Al4P3Sb in R3m
functional: PBEsol
formation energy: -0.40 eV/atom

lead calcium iron oxide Pb2CaFeO4 in #47
functional: PBEsol
formation energy: -1.33 eV/atom

tin germanide SnGe in #119
functional: r2SCAN
remark: doubtful: it includes the strain energy of another functional's geometry
formation energy: 0.27 eV/atom

PtCu2Al3 in P4/mmm
functional: MACE-MPA-0 (machine-learned potential)
formation energy: -0.45 eV/atom

La-Mg compound La3Mg in #221
functional: PBEsol
formation energy: -0.03 eV/atom

Nb-W-Co compound NbWCo6 in #187
functional: PBE
formation energy: -0.14 eV/atom

magnesium zinc sulfide Mg5Zn2S7 in #71
functional: SevenNet-l3i5 (machine-learned potential)
formation energy: -1.15 eV/atom

platinum nickel aluminum arsenide PtNiAlAs in #31
functional: MACE-MPA-0 (machine-learned potential)
formation energy: -0.50 eV/atom

indium gallium antimonide In2GaSb3 in #44
functional: PBEsol
formation energy: -0.08 eV/atom

Y3KS3TeSe in #174
functional: PBEsol
formation energy: -1.32 eV/atom

Ga4AlAsSb4 in Cm
functional: PBE
formation energy: -0.19 eV/atom

Sr2ZrTiO6 in Fm-3m
functional: PBEsol
formation energy: -3.29 eV/atom

VCo2Pb in Fm-3m
functional: LDA
remark: doubtful: it includes the strain energy of another functional's geometry
formation energy: 0.30 eV/atom

indium telluride In4Te3 in #166
functional: PBE+D3(BJ)
formation energy: -0.25 eV/atom
lab value: In4Te3 (Pnnm): formation enthalpy = -235.5 kJ/mol (powder, 298.15 K, bomb calorimetry of the reaction with Te to InTe)

SbNbO4 in #65
functional: PBEsol
formation energy: -1.98 eV/atom

nickel tin silicide Ni4SnSi in #187
functional: SevenNet-l3i5 (machine-learned potential)
formation energy: -0.28 eV/atom